DFT results

* CuBSSe (Cc), (100) plane strained biaxially by +0.8%: HSE06 volume 15.7 Å^3/atom
* Sc5Ag4Al (P4/mmm), (100) plane strained biaxially by +0.75%: LDA volume 18.7 Å^3/atom
* Rb2ZnSnTe4 (I-42m), -1% uniaxial strain along [001]: PBEsol volume 33.6 Å^3/atom
* C14H18Cu2Cl4N2 (C2/m): r2SCAN+D3(BJ) volume 10.7 Å^3/atom
* La3NiAl3Ge2 (P-62m): MACE-MPA-0 (machine-learned potential) volume 22.1 Å^3/atom
* hafnium trisulphide (P21/m), uniaxially strained by +1.5% along [100]: rev-vdW-DF2 volume 20.4 Å^3/atom
* HfTa (Pm-3m), (001) plane strained biaxially by -1.5%: LDA volume 18.5 Å^3/atom
* NbSn2S2Se4 (P3m1), (0001) plane strained biaxially by -1.2%: rev-vdW-DF2 volume 22.6 Å^3/atom
* Hg3ZnTe4 (Fmm2): WC volume 32.2 Å^3/atom
* IrCuO4 (Cmmm): r2SCAN+rVV10 volume 10.1 Å^3/atom
* In5N2As2Sb (R3m): SOGGA volume 23.4 Å^3/atom
* Mg3Y4Fe2 (P2/m): r2SCAN volume 24.8 Å^3/atom
* Ga2B2P3Sb (R3m), (0001) plane strained biaxially by +4.5%: MACE-MPA-0 (machine-learned potential) volume 19.1 Å^3/atom
* C8H7Cl4N2O2 (P21/m), under an applied pressure of 4.5 GPa: LDA volume 9.4 Å^3/atom [experiment: C8H7Cl4N2O2 (P21/m) at ambient pressure: volume 11.99 Å³/atom (100 K, diffraction)]
* Ta4WMo3 (Pmmm): r2SCAN volume 16.7 Å^3/atom
* In2BiSe (R-3m): MACE-MPA-0 (machine-learned potential) volume 28.5 Å^3/atom